DFT (LDA) run on TaSbO5 in Pmmm, orthorhombic (remark: doubtful: it includes the strain energy of another functional's geometry) finished: formation energy per atom = -2.32 eV/atom
DFT (PBEsol) run on Mn2Fe3Ni3 in Pmm2, orthorhombic (remark: doubtful) finished: formation energy per atom = -0.01 eV/atom
PET-OMAD-S (machine-learned potential) run on zinc-blende gallium antimonide finished: formation energy per atom = -0.12 eV/atom [experiment: formation enthalpy = -41.9 kJ/mol]
DFT (PBEsol) run on Ga2CuIn in P4/mmm, tetragonal finished: formation energy per atom = 0.12 eV/atom